Q: What does r2SCAN give for Y2S3 (P-3m1)?
A: The average volume per atom is 23.5 A^3/atom.
Experiment gives Y2S3 (P21/m) a volume of 23.57 Å³/atom (293 K, diffraction).

Q: What does PBEsol give for ZrGe (P21/m, no. 11)?
A: The average volume per atom is 18.3 A^3/atom.

Task: estimate the PBEsol result for SrMo2Si2C (P4/mmm, no. 123).
Answer: average volume per atom 16.2 A^3/atom

Q: What does HSE06 give for HfTa2Mo3C6 (P4/mmm, no. 123)?
A: The average volume per atom is 10.8 A^3/atom.